Calculated properties

When AlLaK2Te4 (#12) is calculated with DFT-PBEsol, the volume per atom is 33.9 Å³/atom. We ran PBE+U on Fe2V4O9F3 (#1) and found that its volume per atom is 11.1 Å³/atom. We ran DFT-PBE on beta-tin Ge (I41/amd) and found that its volume per atom is 19.3 Å³/atom. As measured, Ge (Fd-3m) has a volume of 22.63 Å³/atom (298 K, diffraction). When silver indium ditelluride (AgInTe2) (#160) ((11-20) in-plane biaxial strain of +1.6%) is calculated with PBE+D3, the volume per atom is 34.2 Å³/atom. Experimentally, unstrained AgInTe2 (I-42d) has a volume of 33.02 Å³/atom (diffraction).